[PBEsol] ScTiRu6B (space group P42/mmc) (remark: doubtful: two programs disagree under PBEsol): real part of the complex refractive index at 589 nm = 3.738
[BEEF-vdW] tetragonal YPd5Se (space group No. 123) (remark: doubtful): real part of the complex refractive index at 589 nm = 3.064, k at 589 nm = 2.761
[PBEsol] HfZrCN (space group P4mm): real part of the complex refractive index at 589 nm = 1.701, real part of the complex refractive index at 193 nm = 2.181, k at 193 nm = 1.751
[PBEsol] NbCo2Si (space group Fm-3m) (remark: doubtful: two programs disagree under PBEsol): real part of the complex refractive index at 589 nm = 5.040
[HSE06] hexagonal MoTe2 (space group No. 187), pressurized to 2 GPa (remark: doubtful): real part of the complex refractive index at 589 nm = 4.844; vs experiment: MoTe2 (2H, P63/mmc) at ambient pressure: refractive index = 4.84 (at 1550 nm, in the basal plane, spectroscopic ellipsometry)
[HSE06] monoclinic K2SnSeTe (space group No. 11): real part of the complex refractive index at 589 nm = 3.155, k at 589 nm = 1.480, real part of the complex refractive index at 193 nm = 1.519, k at 193 nm = 1.383
[PBEsol] tetragonal V4Mo3Rh (space group No. 123) (remark: doubtful: two programs disagree under PBEsol): real part of the complex refractive index at 589 nm = 3.394, k at 589 nm = 4.285, k at 193 nm = 2.765
[rev-vdW-DF2] orthorhombic HgMgSe2 (space group No. 59) (remark: doubtful): real part of the complex refractive index at 589 nm = 3.031, k at 589 nm = 1.926